Computed values

- face-centered cubic Cu, biaxially strained by +0.8% in the (001) plane: MEAM (force field) atomic volume 11.8 Å^3/atom [measured: unstrained Cu (Fm-3m): volume 11.81 Å³/atom (diffraction)]
- 15R-SiC in R3m, -0.75% biaxial strain in the (0001) plane: Tersoff (force field) atomic volume 10.2 Å^3/atom [measured: unstrained SiC (P3m1): volume 10.34 Å³/atom (diffraction)]